{"compound": "NbHf2Ge", "space_group": "No. 123", "method": "PET-OMAD-S (machine-learned potential)", "elastic stiffness c44 [GPa]": 60.85, "Hill-averaged Poisson ratio": 0.326, "polycrystalline P-wave velocity [km/s]": 4.052, "aggregate shear-wave velocity VS [km/s]": 2.061, "Debye temperature from elastic constants [K]": 259.6}
{"compound": "AlPdCaSi2", "space_group": "No. 119", "method": "HSE12s", "near-Fermi-level density of states (DOS, window half-width ≈ 0.2 eV) [states/eV per atom]": 0.179}
{"compound": "Hf5Ta2", "space_group": "No. 139", "method": "HSE", "calculated Eg [eV]": 0.00}
{"compound": "Au2Y3", "space_group": "No. 65", "observed": "Au2Y3 (P4/mbm): volume = 25.38 Å³/atom (293 K, diffraction)", "method": "HSE", "mean atomic volume [Å3/atom]": 26.8}